Calculated properties

Formula; Symmetry; Case; Theory; Result; experiment
Cu₂FeCrO₄; R3̄m; -; r2SCAN+U; formation energy -1.50 eV/atom; -
Co₃Ni; P6₃/mmc; transition: Curie; PBE force theorem, Monte Carlo; Curie temperature by the force theorem 1384 K; Co3Ni (fcc, Fm-3m): Curie temperature = 1255 K (specific heat)
KCr3S5; C2/m; -; DFT-PBE; "density 3.46 g/cm³; energy above competing phases 19 meV/atom; cohesive energy 4.02 eV/atom"; -
CaCu5-type YFe5; P6/mmm; -; DFT (r2SCAN); formation energy 0.01 eV/atom; -
Ba2ThP2; R-3m; -; r2SCAN+rVV10; formation energy -1.30 eV/atom; -
TiW₄C₅; R3̄m; spin polarisation off; DFT (r2SCAN); volume 10.3 Å³/atom; -
Na₅BiS₄; Immm; -; HSE06 with spin-orbit coupling; calculated band gap 1.87 eV; -
OsOF₃; Cc; -; r2SCAN+rVV10; magnetic moment 0.00 μB/atom; -
fcc Ni; -; -; DFT (r2SCAN); "largest atomic moment 0.81 μB; magnetisation 0.82 T; size of the spin polarisation at Fermi level 76 %; lead of parallel spins over the best other order 92 meV per magnetic atom"; ordered moment = 0.6 μB (for Ni, reduced to saturation at 0 K), saturation magnetisation = 0.608 T (fcc, bulk)
RbGd₂CuSe₄; Cmcm; -; DFT (r2SCAN); formation energy -1.74 eV/atom; -
La₂Ni₅C₃; P4/mbm; -; DFT-PBE; magnetic moment 0.00 μB/atom; -
CaCrSiO5; C2/c; -; r2SCAN+U; calculated least direct gap 0.20 eV; -
TbMg₆; R3̄m; -; DFT-PBE; bulk modulus 37 GPa; -
SnGeSe₂; Pmc2₁; -; DD-RSH-CAM with spin-orbit coupling; calculated band gap 1.04 eV; -
Gd₂Ru₃Os₂Ga₉; I4mm; -; DFT (r2SCAN); "density 10.63 g/cm³; energy above competing phases 13 meV/atom; cohesive energy 4.78 eV/atom; states at Fermi level 0.15 per eV per atom"; -
cristobalite-like BPO₄; -; -; DD-r2SCANH; excess of the least direct gap over the band gap by DD-r2SCANH 0.25 eV; -